First-principles data

1. W2P (P4/nmm): DFT (LDA) formation energy per atom -0.22 eV/atom
2. rock-salt TaC (Fm-3m), no spin: DFT-r2SCAN formation energy per atom -0.69 eV/atom [measured: TaC (Fm-3m): formation enthalpy = -146.4 kJ/mol (single crystal, 298 K)]
3. K3WO5 (P4/nmm): r²SCAN+U formation energy per atom -2.00 eV/atom
4. Sc3AsSe3 (I4132): DFT-r2SCAN formation energy per atom -1.85 eV/atom
5. KMg2BiTe (Pnma): HSE06+D3 formation energy per atom -0.75 eV/atom
6. Rb2ZrTe3O12 (R-3m): DFT-r2SCAN formation energy per atom -1.76 eV/atom
7. Si (Pnna): DFT-r2SCAN formation energy per atom 0.10 eV/atom
8. SrBe3O4 (P6322): DFT-r2SCAN formation energy per atom -2.99 eV/atom
9. PtGe (P63/mmc): DFT-r2SCAN formation energy per atom -0.44 eV/atom [measured: PtGe (Pnma): formation enthalpy = -90.79 kJ/mol (direct synthesis calorimetry)]
10. Y8Rh3Pd21 (P4/mmm): DFT-r2SCAN formation energy per atom -0.81 eV/atom
11. RbYHf2O6 (P21/m): r²SCAN+rVV10 formation energy per atom -3.58 eV/atom
12. Cs3W2Si2N8 (Pmm2): DFT-r2SCAN formation energy per atom -0.67 eV/atom
13. Zr6CuAu2 (Fmmm): DFT-r2SCAN formation energy per atom -0.34 eV/atom
14. GdAg4Ir3(SO4)8 (C2/m): DFT-r2SCAN formation energy per atom -1.27 eV/atom
15. ZnBe4Se5 (I-4): r²SCAN+rVV10 formation energy per atom -0.91 eV/atom
16. Sn3MoTe3O2F16 (C2): r²SCAN+rVV10 formation energy per atom -2.30 eV/atom
17. double perovskite Ba2CaTeO6: DFT-HSE06 formation energy per atom -2.43 eV/atom
18. Ba2Ir3Ge3 (P63/mcm): r²SCAN+rVV10 formation energy per atom -0.39 eV/atom
19. ScBO3 (C2/c): DFT-r2SCAN formation energy per atom -3.24 eV/atom
20. Ti5TaC2N4 (Cmmm): DFT-r2SCAN formation energy per atom -1.58 eV/atom
21. CsDyRh4Ge4 (P4/mmm): DFT-r2SCAN formation energy per atom -0.71 eV/atom
22. CuSb (P-3m1), no spin: DFT-r2SCAN formation energy per atom 0.24 eV/atom
23. LaZnAsO (P63mc): DFT-r2SCAN formation energy per atom -2.02 eV/atom
24. Cu2ZnAlSi3AsP8 (P-4): DFT-r2SCAN formation energy per atom -0.29 eV/atom
25. Al4Si3O12 (P21212): DFT-r2SCAN formation energy per atom -3.10 eV/atom
26. scheelite-type ScVO4 (I41/a): DFT-r2SCAN formation energy per atom -3.11 eV/atom
27. Tl2Hf7N6 (P-3m1): DFT-r2SCAN formation energy per atom -1.48 eV/atom
28. CuCrTi2S6 (Cm): DFT-r2SCAN formation energy per atom -1.20 eV/atom
29. CuMgZnInTe4 (I-4): r²SCAN+rVV10 formation energy per atom -0.54 eV/atom
30. Ni7Al2O10 (P-1): r²SCAN+U formation energy per atom -1.75 eV/atom
31. Cu6AuO8 (Immm): DFT-r2SCAN formation energy per atom -0.63 eV/atom
32. Fe26Pt3 (R3m): DFT-r2SCAN formation energy per atom 0.01 eV/atom